formula & space group & case & functional & remark & result & experiment \\
\hline
CaLaPd2Pb2 & P-3m1 & - & DFT (PBEsol) & - & calculated band gap 0.00 eV & - \\
C$_{12}$H$_{12}$N$_{2}$Te$_{2}$ & P-1 & under 4 GPa & DFT-LDA & - & hole effective mass (harmonic mean over directions) 0.753 m_0 & - \\
Au$_{7}$Ta$_{5}$ & C2/m & - & MACE-MPA-0 (machine-learned potential) & - & V/N 17.4 Å³/atom & - \\
Li$_{2}$Co$_{5}$Fe & I4/mmm & -2.4% strain applied along the [100] axis & MS0 & - & calculated band gap 0.00 eV & - \\
SnBa$_{6}$O$_{8}$ & Fm-3m & using the Sr$_{6}$SnO$_{8}$ cell parameters & hybrid DFT (HSE06) & - & calculated minimum direct band gap 2.784 eV & - \\
GaMgB$_{4}$ & P6/mmm & - & mBEEF & - & calculated band gap 0.00 eV & - \\
Ga$_{2}$ScYN$_{4}$ & I-4m2 & - & hybrid DFT (HSE06) & - & E$_{f}$ -0.95 eV/atom & - \\
Cd$_{3}$Se$_{2}$Te & P-3m1 & - & rev-vdW-DF2 & - & mass density 6.952 g/cm³; average nearest-neighbor distance ⟨d$_{NN}$⟩ 2.886 angstrom; lattice parameter a 4.097 angstrom; c 10.23 angstrom; average distance from the Cd site to the atoms in its nearest-neighbour shell 2.902 angstrom & - \\
ordered In$_{0.8}$Al$_{0.2}$As$_{0.2}$Sb$_{0.8}$ & R3m & - & PET-OMat-S (machine-learned potential) & - & E$_{f}$ -0.11 eV/atom & - \\
CdO & Fm-3m & -1% isotropic strain within the (110) plane & DFT (PBEsol) & - & DOS near E$_{F}$ (about ±0.2 eV) 0.227 states/eV per atom; average Fermi velocity 2.265 10⁵ m/s; energy relative to the unstrained structure 1.543 meV per atom; mean in-plane normal stress in the tension-positive convention -2.034 GPa & - \\
CrTe$_{2}$ & Pnnm & - & v2-sregTM & not the ground state & DOS near E$_{F}$ (about ±0.2 eV) 0.481 states/eV per atom; largest local spin magnetic moment μ$_{spin}$ 2.459 μB & - \\
HfZr2S5Te & P1 & P1 order with 56% unlike pairs & PET-OMat-S+D3(BJ) (machine-learned potential) & - & V/N 23.3 Å³/atom & - \\
ordered YAs$_{0.5}$P$_{0.5}$ & P4/mmm & - & SevenNet-0 (machine-learned potential) & - & c$_{44}$ 27.41 GPa; isotropic Poisson ratio (VRH) 0.291; longitudinal sound velocity v$_{l}$ (polycrystalline) 5.120 km/s; polycrystalline shear wave velocity 2.780 km/s; Debye temperature from elastic constants 320.0 K & - \\
PdCoSi$_{2}$ & Pmc2$_{1}$ & - & DFT (PBEsol) & without LO-TO splitting & highest-frequency Γ mode without LO–TO splitting 438 1/cm & - \\
Pt$_{2}$SnS$_{3}$Se$_{3}$ & P3m1 & -1.6% isotropic strain within the (0001) plane & EV93 & - & hole effective mass (harmonic mean over directions) 0.592 m_0 & - \\
Mn$_{2}$YC$_{2}$ & I4/mmm & spin-restricted & DFT-LDA & doubtful: it includes the strain energy of another functional's geometry & energy difference ΔE with respect to the ferromagnetically initialised state -4.38 meV per Mn atom & - \\
InPS & C2/m & - & TASK & - & electron band mass 0.30 m_0 & - \\
orthorhombic perovskite MoSrO$_{3}$ & Imma & +1.5% [001] uniaxial strain, lateral dimensions fixed & DFT (r2SCAN) & doubtful & DOS near E$_{F}$ (about ±0.2 eV) 0.412 states/eV per atom & - \\
B27 FeB & - & - & DFT (PBEsol) & - & DOS near E$_{F}$ (about ±0.2 eV) 0.792 states/eV per atom; spin polarization near the Fermi level -76.70 %; G$_{Hill}$ 146.1 GPa; VRH Young's modulus 380.0 GPa; largest local spin magnetic moment μ$_{spin}$ 1.165 μB; isotropic Poisson ratio (VRH) 0.300 & Young's modulus = 588.4 GPa (orthorhombic), ordered moment = 1.1 μB (for Fe, 4 K, magnetisation), Poisson's ratio = 0.15 \\
CAl$_{4}$Cl$_{6}$O & R3m & - & DFT-LDA & - & electron band mass 0.86 m_0 & - \\
MoV$_{4}$Ti & F-43m & - & DFT (r2SCAN) & - & bulk elastic modulus 193 GPa & - \\
La2Cu2O5 & Pbam & -1.2% biaxial strain in the (001) plane & hybrid DFT (HSE06) & - & calculated band gap 0.00 eV & - \\
SnTe3 & Cmcm & - & r²SCAN+rVV10 & - & mass density 6.543 g/cm³; average nearest-neighbor distance ⟨d$_{NN}$⟩ 3.077 angstrom; lattice parameter a 4.351 angstrom; lattice constant b 26.88 angstrom; c 4.354 angstrom; shortest Sn–X distance (X any atom) 3.074 angstrom & - \\
AuLa$_{3}$N$_{3}$ & P4/mmm & +1.5% strain applied along the [100] axis & r²SCAN+SOC & - & calculated band gap 0.00 eV & - \\
HgAg$_{2}$SiS$_{4}$ & Pmn2$_{1}$ & - & hybrid DFT (HSE06) & - & calculated minimum direct band gap 1.729 eV; median energy of optical excitations 6.797 eV & - \\
Ga$_{3}$AuSc$_{2}$ & P3m1 & - & PET-MAD-S 1.6 (machine-learned potential) & - & V/N 18.3 Å³/atom & - \\
33R-SiC & R3m & under 12 GPa & GFN1-xTB (tight binding) & - & calculated minimum direct band gap 3.049 eV & SiC (cubic, F-43m) at ambient pressure: smallest direct gap = 6.0 eV (300 K) \\
FeCe₂O₄ & I4/mmm & - & DFT (PBEsol) & - & magnetic moment 0.51 μB/atom & - \\
Ga$_{2}$Hg$_{2}$Sr & P4/nmm & (110) in-plane biaxial strain of +2%, no out-of-plane cell relaxation & DFT (PBEsol) & - & energy relative to the unstrained structure 6.777 meV per atom; mean in-plane normal stress in the tension-positive convention 2.339 GPa & - \\
MoP$_{2}$ & C2/m & -1.2% strain applied along the [001] axis & PET-OMat-S (machine-learned potential) & - & V/N 14.7 Å³/atom & - \\
TeSO4 & C2/c & at 8 GPa & r²SCAN+D3(BJ) & - & electron band mass 0.94 m_0 & - \\
AgIn & P4mm & started as Cmm2 & DFT (PBEsol) & - & V/N 20.2 Å³/atom & - \\